Computed values

## MgAu (space group I41/amd), (114) surface
r²SCAN results
surface energy: 1.0 J/m²

## CoC (space group P-3m1)
r²SCAN+rVV10 results
remark: the magnetic order is undecided
largest atomic moment: 1.97 μB
magnetisation: 1.11 T
size of the spin polarisation at Fermi level: 59 %
lead of parallel spins over the best other order: 0.0 meV per magnetic atom

## Sn2GeO4 (space group Pc)
r²SCAN+rVV10 results
density: 5.59 g/cm³
energy above competing phases: 320 meV/atom
cohesive energy: 4.55 eV/atom

## Gd3O4 (space group P21/c)
r²SCAN results
net magnetic moment: 0.2 μB per atom

## CoRh2 (space group R-3m)
r²SCAN results
remark: the magnetic order is undecided
net magnetic moment: 0.0 μB per atom

## Cr5C2Se (space group P1)
r²SCAN results
formation energy: -0.1 eV per atom

## MnNiAs (space group P63mc)
r²SCAN results
volume: 14 Å³ per atom

## NiBe2 (space group Fd-3m)
r²SCAN results
formation energy: -0.3 eV per atom

## low-cristobalite AlPO4 (space group C2221)
r²SCAN results
volume: 15 Å³ per atom
experimental value: AlPO4 (P3221): volume 12.88 Å³/atom (298 K, diffraction)

## AgCu2SbO4 (space group P2/c)
r²SCAN+rVV10 results
volume: 13 Å³ per atom

## Bi2TiTe5 (space group P-3), NM calculation
r²SCAN+rVV10 results
volume: 34 Å³ per atom

## V2MoSe6 (space group C2/m)
r²SCAN+rVV10 results
formation energy: -0.7 eV per atom

## LiGaO2 (space group Pna21)
G0W0 with the Bethe-Salpeter equation (from r²SCAN) results
theoretical optical gap by G0W0 and the Bethe-Salpeter equation: 5.76 eV
energy of the lowest direct exciton by G0W0 and the Bethe-Salpeter equation: 5.76 eV
theoretical binding energy of the exciton that the optical gap counts: 0.50 eV
experimental value: optical gap 5.6 eV (at an unstated temperature, on a sample made by ion exchange)

## Ni7O8 (space group C2/m)
r²SCAN+U results
formation energy: -1.1 eV per atom

## GdBiO3 (space group Cc)
r²SCAN results
bulk modulus: 109 GPa

## γ-GaSe (space group R3m)
the RPA on a reaction (on r²SCAN's orbitals) results
energy given off on taking up O2 by the RPA: 6.35 eV per molecule

## SrCaFeNbO6 (space group Cc), (310) surface plane
r²SCAN results
remark: may be polar
surface energy: 1.3 J/m²

## YIn4N5 (space group P3m1)
r²SCAN results
largest atomic moment: 0.18 μB
magnetisation: 0.00 T
size of the spin polarisation at Fermi level: 68 %
lead of parallel spins over the best other order: 16 meV per magnetic atom

## MgScAlHfO6 (space group R3)
r²SCAN results
density: 5.79 g/cm³
energy above competing phases: 69 meV/atom
cohesive energy: 6.75 eV/atom

## Ca2NF (space group R-3m)
r²SCAN results
net magnetic moment: 0.0 μB per atom

## MgPdTe (space group P-43m)
r²SCAN+rVV10 results
shear modulus: 24 GPa
Young's modulus: 65 GPa

## MgMn2Se3 (space group P63/mcm)
r²SCAN results
formation energy: -1.1 eV per atom

## CuGaO3 (space group Ibca)
r²SCAN results
density: 6.05 g/cm³
energy above competing phases: 94 meV/atom
cohesive energy: 4.31 eV/atom
states at Fermi level: 0.18 per eV per atom

## Sr2ZnI6 (space group P-31m)
r²SCAN results
volume: 44 Å³ per atom